Calculated properties

MnCu3 in Pm-3m, cubic was studied in GGA-PBEsol (remark: not the ground state), where its volume equals 12.0 Å³ per atom.

As measured, CClN (Pmmn) at ambient pressure has a volume of 21.63 Å³/atom (diffraction). Within r2SCAN+D3(BJ), CClN in Pmmn, orthorhombic (at a pressure of 3 GPa) is found to have a volume of 16.2 Å³ per atom.

Nb2Ta4Mo3 in P-3m1 was studied in GGA-PBEsol, where its volume equals 16.7 Å³ per atom.

Within r2SCAN meta-GGA, ZnMoCl6 in R-3, rhombohedral is found to have a volume of 22.2 Å³ per atom.